DFT results

1. V3Mg4CuO12 (I-42d): HSE06 cell volume per atom 11.2 Å3/atom
2. Mg5Si2N6 (C222): HSE06 cell volume per atom 10.4 Å3/atom
3. Si6AsH3 (Cmc2_1): HSEsol cell volume per atom 16.8 Å3/atom
4. Ga2ZnSiAs4 (I-4): r2SCAN cell volume per atom 22.1 Å3/atom
5. Cd6Sn5As12 (I-43m): r2SCAN+rVV10 cell volume per atom 30.9 Å3/atom
6. Be3Au4 (R3): r2SCAN cell volume per atom 14.3 Å3/atom
7. SrCa3Al4Si4 (P-6m2): r2SCAN cell volume per atom 23.0 Å3/atom
8. MoV4TiSi2 (P-4m2): r2SCAN cell volume per atom 13.5 Å3/atom
9. MgNd3PbSb3O14 (R-3m): r2SCAN cell volume per atom 13.4 Å3/atom
10. LiBiS2 (Cmcm): HSEsol cell volume per atom 22.4 Å3/atom
11. TiLaSrO4 (I4mm): SCAN cell volume per atom 13.7 Å3/atom
12. InCdPS (R3m): r2SCAN+rVV10 cell volume per atom 25.3 Å3/atom
13. barium calcium tungstate (R-3): r2SCAN+U cell volume per atom 14.8 Å3/atom; vs lab value: Ba2CaWO6 (I4/m): volume 14.76 Å³/atom (diffraction)
14. Ni2CoFe4 (R-3m): r2SCAN cell volume per atom 11.4 Å3/atom
15. MgSc2O4 (Imma): r2SCAN cell volume per atom 11.8 Å3/atom
16. Ga2MgSiP4 (I-42m): r2SCAN cell volume per atom 20.6 Å3/atom